Formula, Symmetry, System, Functional, Remark, Result, experiment
trigonal RbYTe2, P-3m1, -, SG4, -, volume 36.4 Å³ per atom, -
A-type yttrium(III) oxide, -, -, HSE12, -, volume 13.4 Å³ per atom, Y2O3 (Ia-3): volume = 14.87 Å³/atom (diffraction)
trigonal GeInSbSe, P3m1, -, rVV10, -, calculated band gap 0.00 eV, -
PtNiGe2Si2, R-3m, -, HISS, -, density of states within about 0.2 eV of the Fermi level 0.248 states/eV per atom, -
trigonal PbGe8Si3, P3m1, -, GFN1-xTB (tight binding), -, lowest optical phonon at the zone centre (negative if imaginary) 20.11 cm⁻¹, -
rhombohedral tin ditelluride (SnTe2), R-3m, -, rVV10, -, density of states within about 0.2 eV of the Fermi level 0.825 states/eV per atom; mean Fermi velocity 5.106 10⁵ m/s, -
tetragonal LaRhNiP2, I-4m2, -, r2SCAN-L, -, density of states within about 0.2 eV of the Fermi level 0.804 states/eV per atom, -
cubic IrPdCuGa, F-43m, pressure: 5 GPa, HSE12s, -, density of states within about 0.2 eV of the Fermi level 0.255 states/eV per atom; mean Fermi velocity 7.706 10⁵ m/s, -
ZrTa2AlC2, P63mc, -, SCAN, -, calculated band gap 0.00 eV, -
tetragonal ordered Cs0.5Rb0.5MgSb, P4mm, -, vdW-DF3-opt1, -, calculated band gap 0.93 eV, -
tetragonal Rb2CdF2I2, I4/mmm, "(001) biaxial strain, ε = -1.5%", rev-vdW-DF2, -, "energy relative to the unstrained cell 2.720 meV/atom; mean in-plane stress, positive in tension -1.050 GPa", -
Ac2SeSBr2, P-4m2, "+1.5% biaxial strain in the (001) plane, other dimensions held", r2SCAN meta-GGA, without LO-TO splitting, highest zone-center phonon 205 cm⁻¹, -
SrIn2I4, C2/m, at 2 GPa, DFT (PBEsol), -, volume 36.2 Å³ per atom, -
tetragonal CsCdBi, P4/nmm, -, r2SCAN+SOC, -, density of states within about 0.2 eV of the Fermi level 0.129 states/eV per atom, -
monoclinic Ga2S2Te, Cc, +3% axial strain in the [100] direction, r2SCAN meta-GGA, -, volume 26.6 Å³ per atom, -
Nb2AgC, R-3m, -, DFT (PBEsol), -, elastic constant C13 114.1 GPa; elastic constant C33 268.6 GPa; elastic constant C44 76.98 GPa; Poisson's ratio (Hill average) 0.283; longitudinal speed of sound in a polycrystal 5.859 km/s; transverse speed of sound in a polycrystal 3.222 km/s, -
hexagonal CaSiTeO6, P-6c2, -, r2SCAN+D3(BJ)-ATM, -, lowest optical phonon at the zone centre (negative if imaginary) 64.23 cm⁻¹; mean electronic relative permittivity 3.200; long-wavelength refractive index (mean over directions) 1.789; birefringence (extraordinary less ordinary index) -0.147, -
cubic Laves phase YIr2, -, -, MACE-MPA-0 (machine-learned potential), -, lowest optical phonon at the zone centre (negative if imaginary) 76.90 cm⁻¹, -
tetragonal IrRhSn4, P4/mmm, -, DFT (PBEsol), -, volume 21.2 Å³ per atom, -
orthorhombic HfMn2Cu2Zn, Imm2, -, DFT (PBEsol), -, bulk modulus 177 GPa, -
herzenbergite (tin(II) sulfide), -, "(001) plane strained biaxially by -2.25%, remaining dimensions unchanged", r2SCAN meta-GGA, -, mean distance to the nearest neighbour 2.620 Å; shortest distance from Sn to its first shell of neighbours 2.620 Å; longest distance from Sn to its first shell of neighbours 2.646 Å, -
cubic antiperovskite K3OBr, -, -, DFT (PBEsol), -, bulk modulus 22 GPa, -
orthorhombic ordered AgBr0.25Cl0.75, Amm2, -, DFT (PBEsol), -, electron effective mass 0.25 electron masses, -
rhombohedral NiGaF6, R-3, -, HSE06 hybrid DFT, "doubtful: a missing or small moment may come from starting with too little spin, or none", magnetic moment 0.12 μB per atom, -
ellisite (Tl3AsS3), R3m, -, HSE06 hybrid DFT, -, calculated smallest direct gap 1.764 eV, -
orthorhombic InGeGaTe3, Fmm2, -, HSE06 hybrid DFT, -, calculated band gap 0.00 eV, -
tetragonal TiZn2Al, P4/mmm, -, PET-OMAD-S (machine-learned potential), -, elastic constant C44 78.13 GPa; Poisson's ratio (Hill average) 0.229; longitudinal speed of sound in a polycrystal 5.596 km/s; transverse speed of sound in a polycrystal 3.317 km/s; elastic Debye temperature 447.4 K, -
Sc2FeRuIn2, Amm2, +1.2% uniaxial strain along [100], r2SCAN+rVV10, -, volume 17.6 Å³ per atom, -
Y2SbTe, P4/mmm, -, WC, -, density of states within about 0.2 eV of the Fermi level 0.394 states/eV per atom; mean Fermi velocity 6.948 10⁵ m/s, -
orthorhombic ordered WIn0.5Ga0.5O4, Imm2, pressure: 3 GPa, r2SCAN meta-GGA, -, density of states within about 0.4 eV of the Fermi level 0.438 states/eV per atom, -
trigonal HfCr2SiC4, P3m1, -, HSE06 hybrid DFT, -, formation energy 0.49 eV per atom, -
tetragonal CrPt2Pd, P4/mmm, -, PBEsol+DMFT, -, largest lasting moment of a d shell in the paramagnet 3.698 μB; largest instantaneous moment of a d shell 3.904 μB, -